| crystal | symmetry | functional | atomic volume [Å3/atom] | expt. |
|---|---|---|---|---|
| monoclinic CdZn<sub>5</sub>TeS<sub>2</sub>Se<sub>3</sub> | Cm | PET-OMAD-S (machine-learned potential) | 23.0 | - |
| cubic ordered SrZr<sub>0.5</sub>Ti<sub>0.5</sub>O<sub>3</sub> | Fm-3m | LDA | 12.6 | - |
| trigonal Sn<sub>5</sub>SiGe<sub>6</sub> | P31m | PET-OMat-S (machine-learned potential) | 28.4 | - |
| monoclinic TiSiGe | C2/m | CHGNet 0.3.0 (machine-learned potential) | 15.2 | - |
| orthorhombic ordered Sn<sub>0.5</sub>Ge<sub>0.5</sub>S<sub>0.5</sub>Se<sub>0.5</sub> | Pmc2<sub>1</sub> | LDA | 22.6 | - |
| BiInO3 | R32 | PBE | 15.2 | BiInO3 (Pna21): volume 13.99 Å³/atom (diffraction) |
| rhombohedral ordered Cd<sub>0.5</sub>Zn<sub>0.5</sub>Se<sub>0.5</sub>Te<sub>0.5</sub> | R3m | PBE | 29.6 | - |
| BC8 carbon | - | LDA | 5.4 | C (Fd-3m): volume 5.67 Å³/atom (293 K, diffraction) |
| monoclinic YAl<sub>3</sub>N<sub>4</sub> | C2/m | MACE-MPA-0 (machine-learned potential) | 10.6 | - |
| monoclinic ordered SnSSe<sub>0.5</sub>Te<sub>0.5</sub> | Cm | LDA | 24.6 | - |
| rocksalt magnesium selenide | Fm-3m | r²SCAN+D3(BJ)-ATM | 20.2 | - |
| rhombohedral Cu<sub>3</sub>VSeS<sub>3</sub> | R3m | PBEsol | 19.3 | - |